Calculated properties

Task: estimate the PBEsol result for VPtTe4 (P-3m1).
Answer: density of states within about 0.2 eV of the Fermi level 0.618 states/eV per atom, spin polarisation near the Fermi level 65.66 % and largest spin moment on one atom 1.675 μB

Q: What does WC+SOC give for YHg (Pm-3m)?
A: The density of states within about 0.2 eV of the Fermi level is 1.097 states/eV per atom and the mean Fermi velocity is 3.265 10⁵ m/s.

Q: What does LDA give for the tantalum vanadium chromium carbide TaVCrC (P-3m1)?
A: The density of states within about 0.2 eV of the Fermi level is 0.738 states/eV per atom.

Q: What does PBE give for YAg (Pm-3m)?
A: The density of states within about 0.2 eV of the Fermi level is 0.660 states/eV per atom, the mean Fermi velocity is 5.394 10⁵ m/s, the shear modulus (Hill average) is 27.66 GPa, the Young's modulus (Hill average) is 72.88 GPa, the elastic constant C11 is 93.32 GPa and the elastic constant C12 is 53.28 GPa.
Experiment gives it a C11 of 102.4 GPa (300 K, experiment quoted from Morris et al. 2004) and a C12 of 54 GPa (300 K, experiment quoted from Morris et al. 2004).

Task: estimate the PBE result for Ni3PdGeSi3 (Pm) (at 12 GPa).
Answer: density of states within about 0.2 eV of the Fermi level 0.308 states/eV per atom

Task: estimate the PBE result for ZrW3Si4 (Pmm2).
Answer: density of states within about 0.2 eV of the Fermi level 0.420 states/eV per atom

Q: What does revPBE give for VTi4CN4 (Immm) ((001) in-plane biaxial strain of +1.6%)?
A: The density of states within about 0.2 eV of the Fermi level is 0.502 states/eV per atom.

Task: estimate the revPBE result for SrZnTaO4 (I4mm).
Answer: density of states within about 0.2 eV of the Fermi level 0.324 states/eV per atom

Q: What does PBEsol give for the bismuth manganese oxide BiMnO3 (P4mm)?
A: The density of states within about 0.2 eV of the Fermi level is 0.202 states/eV per atom, the spin polarisation near the Fermi level is 27.61 % and the largest spin moment on one atom is 3.490 μB.
As measured, BiMnO3 (monoclinic perovskite, C2) has an ordered moment of 3.2 μB (for Mn, 20 K, neutron powder diffraction).

Q: What does WC give for Heusler TiRu2Al (Fm-3m)?
A: The density of states within about 0.2 eV of the Fermi level is 0.881 states/eV per atom and the mean Fermi velocity is 3.388 10⁵ m/s.

Task: estimate the PBEsol result for the vanadium tungsten nitride VWN2 (Imm2) (+2% biaxial strain in (010), no Poisson relaxation).
Answer: density of states within about 0.2 eV of the Fermi level 0.536 states/eV per atom, mean Fermi velocity 3.683 10⁵ m/s, energy relative to the unstrained cell 19.39 meV/atom and mean in-plane stress, positive in tension 16.18 GPa

Q: What does rVV10 give for the tantalum platinum telluride TaPtTe4 (P2/m)?
A: The density of states within about 0.2 eV of the Fermi level is 0.664 states/eV per atom.

Q: What does PBEsol give for Cu2BaPAs (P4mm) (remark: doubtful)?
A: The density of states within about 0.2 eV of the Fermi level is 0.626 states/eV per atom.

Task: estimate the SCAN result for InAl2 (P-3m1).
Answer: density of states within about 0.2 eV of the Fermi level 0.418 states/eV per atom and mean Fermi velocity 14.21 10⁵ m/s

Q: What does revPBE give for intermetallic Au2Ni3Sn2 (C2/m) (under uniaxial strain of +1.5% in the [001] direction)?
A: The density of states within about 0.2 eV of the Fermi level is 0.674 states/eV per atom.

Task: estimate the SCAN result for intermetallic Li2Au (I4/mcm).
Answer: density of states within about 0.2 eV of the Fermi level 0.282 states/eV per atom